Computed values

orthorhombic V3Sn (Cmcm) by r2SCAN → theoretical band gap 0.00 eV [experiment: V3Sn (Pm-3n): band gap = 0 eV (a metal, no gap)]
rhombohedral CaHgO2 (R-3m) by HSE06 → theoretical band gap 3.90 eV
tetragonal BaZnAsF (P4/nmm) by HSE06 → theoretical band gap 1.00 eV
BaNi3V2O8(OH)2 (R-3m) by r2SCAN+U → theoretical band gap 2.73 eV
ScWN2 (P-1) by HSE06 → theoretical band gap 0.70 eV
triclinic Ag9Ge2O8(NO3) (P1) by an optimally tuned hybrid with spin-orbit coupling → theoretical band gap 2.22 eV
monoclinic XeTe2O2F10 (P21/c) by r2SCAN+rVV10 → theoretical band gap 3.17 eV
triclinic Ba5MgIr4O18 (P1) by HSE06 → theoretical band gap 2.20 eV
monoclinic Ca2V3O8 (C2/m) by HSE06 → theoretical band gap 2.47 eV
orthorhombic Sr2PbO4 (Pbam) by HSE06 → theoretical band gap 2.76 eV [experiment: band gap = 1.75 eV (orthorhombic Pbam, powder, 300 K, UV-Vis diffuse reflectance)]
rhombohedral Ir3AsSe7 (R3) by r2SCAN+rVV10 → theoretical band gap 0.76 eV
triclinic CaSi2O5 (P-1) by HSE06 → theoretical band gap 6.94 eV